Simulation summary

InBSF4 in F-43m by DFT-r2SCAN (remark: doubtful: it includes the strain energy of another functional's geometry) -> heat of formation -2.02 eV per atom
Ta2O5 in Pbam, under biaxial strain of +2.4% in the (010) plane, other dimensions fixed by DFT (LDA) -> effective mass of electrons 0.67 m₀
As3Sb in Pm, uniaxially strained by +0.8% along [001] by r²SCAN+rVV10 -> calculated bandgap 0.00 eV
La2NiTiO6 in Fm-3m by vdW-DF-C09 -> largest single-site spin moment (m_max) 1.520 μB [observed: La2NiTiO6 (P21/c): ordered moment 2.05 μB (for Ni, 1.5 K, neutron powder diffraction)]
wurtzite GaSb in P63mc by DFT (LDA) (remark: without LO-TO splitting) -> highest Γ-point phonon frequency 229 1/cm [observed: GaSb (zinc blende, F-43m): highest zone-centre phonon 225.6 cm⁻¹ (Raman scattering)]
KGdMo2O6 in P4/mmm by DFT-PBE -> largest single-site spin moment (m_max) 6.583 μB
CdMnSSe in R3m, under biaxial strain of +2% in the (0001) plane, other dimensions fixed by SevenNet-0 (machine-learned potential) -> elastic strain energy 8.465 meV per atom, ⟨σ∥⟩ (tension positive) 3.191 GPa
LaCuOSe in P4/nmm by MACE-MPA-0 (machine-learned potential) -> atomic volume 18.4 Å³/atom [observed: volume 18.19 Å³/atom (diffraction)]
Y3CrB7 in Cmcm by DFT-PBE -> heat of formation -0.60 eV per atom
orthorhombic PtSi in Pnma by DFT-PBEsol -> lattice constant a 5.585 Å, length of lattice vector b 3.607 Å, c-axis length 5.913 Å, volumetric mass density 12.44 g/cm^3, mean NN distance 2.421 Å, shortest Pt nearest-neighbor distance 2.421 Å [observed: a = 5.61, b = 3.6, c = 5.95 Å (powder, X-ray diffraction, on the paper's own axes), density 12.394 g/cm³ (MnP type, X-ray density)]
Sc2AlGaO6 in Cm by PET-OMat-S (machine-learned potential) -> atomic volume 11.3 Å³/atom
RuNi2Cu in Cmmm by DFT (LDA) -> atomic volume 11.1 Å³/atom
TiV2MoN4 in P3m1, P3m1 ordering, 4% unlike pairs by SevenNet-l3i5 (machine-learned potential) -> elastic stiffness constant C11 349.6 GPa, elastic stiffness constant C12 163.1 GPa, elastic stiffness constant C13 156.0 GPa, elastic stiffness constant C33 617.2 GPa, elastic stiffness constant C44 -0.40 GPa, frequency of the highest optical mode at Γ in the computed cell 691.1 1/cm
In2NP in P-4m2 by DFT (LDA) -> heat of formation -0.09 eV per atom
Ba3Ti2SnO9 in Cmmm by DFT-PBE -> heat of formation -2.81 eV per atom
GaAlSb2 in R3m, -2% equibiaxial strain in (0001) by PET-OMAD-S+D3(BJ) (machine-learned potential) -> atomic volume 27.1 Å³/atom
HfSeTe, 2D slab by DFT (LDA) (remark: doubtful: the gap is so narrow that the bands may be inverted) -> harmonic average of the effective mass of holes over crystal directions 0.531 m₀
MoNb5N6 in P-6m2 by DFT-PBE -> volumetric mass density 8.400 g/cm^3, mean NN distance 2.199 Å, lattice constant a 2.973 Å, c-axis length 16.65 Å, average nearest-neighbor distance at the 6-coordinate Mo site 2.178 Å
hexagonal ZnS, uniaxially strained by +0.8% along [11-20] by Stillinger-Weber (force field) -> elastic strain energy 0.234 meV per atom, uniaxial stress (tension positive) 0.432 GPa
CoNi2Cu3 in Pmmm, -1% uniaxial strain along [010] by LDA (VWN) -> magnetic moment per atom 0.44 Bohr magnetons per atom
HfSe2 in Pa-3 by DFT-HSE06 -> calculated bandgap 0.59 eV [observed: HfSe2 (phase not stated): band gap 1.13 eV (single crystal, 298 K, indirect, E perpendicular to c, optical transmission)]
BaSrZr2O6 in Pmm2 by DFT-PBEsol -> longest center-to-vertex distance in the Sr coordination polyhedron 3.172 Å
Ge2Sb2Te5 in Cm, uniaxially strained by -2.4% along [001] by DFT-PBEsol -> lattice constant a 13.14 Å, length of lattice vector b 6.015 Å, c-axis length 9.208 Å, volumetric mass density 6.438 g/cm^3, mean NN distance 2.840 Å, shortest Te–neighbor distance in the first coordination shell 2.742 Å [observed: unstrained Ge2Sb2Te5 (phase not stated): density 6.15 g/cm³ (approximate)]
pyrite-type RuSe2 by PET-OMat-S (machine-learned potential) -> Hill shear modulus 86.70 GPa, modulus of elasticity (Hill average) 215.5 GPa, elastic stiffness constant C11 300.9 GPa, elastic stiffness constant C12 59.21 GPa, elastic stiffness constant C44 69.26 GPa, Voigt-Reuss-Hill Poisson ratio ν_VRH 0.243
Ga3P2As in Imm2 by GFN1-xTB (tight binding) -> Debye temperature (elastic) 340.9 K
alpha-quartz SiO2 in P3221, -1.2% biaxial strain in the (0001) plane by DFT-PBEsol -> lowest zone-center optical phonon frequency (negative if imaginary) 124.9 1/cm, orientationally averaged electronic relative permittivity εr,∞ 2.513, direction-averaged n(0) 1.585, refractive index difference ne − no 0.015 [observed: unstrained SiO2 (quartz, P3121): refractive index 1.544 (optical frequencies), size of the birefringence 0.009 (approximate value); unstrained SiO2 (α-quartz, P3121): electronic permittivity 2.4]
3C-SiC in F-43m by non-SCC DFTB (tight binding) -> relative energy E_rel (reference: R3m structure) -4.03 meV per atom
Pb2LaNbO6 in Pmm2, uniaxially strained by -2% along [001] by DFT-PBEsol -> calculated bandgap 1.75 eV
MoTiSi2 in R-3m by DFT-PBE -> atomic volume 16.0 Å³/atom
SrAl2ZrO6 in P4/mmm by DFT-PBE -> atomic volume 10.3 Å³/atom
Zr2TiWSi4 in Pmm2 by optB88-vdW (remark: doubtful: it includes the strain energy of another functional's geometry) -> heat of formation -0.34 eV per atom
MoMnP2 in P-3m1 by SCAN -> average DOS within approximately ±0.2 eV of the Fermi level 0.444 states/eV per atom, mean Fermi velocity ⟨vF⟩ 4.295 10⁵ m/s, spin polarization near the Fermi level -1.62 %, largest single-site spin moment (m_max) 2.339 μB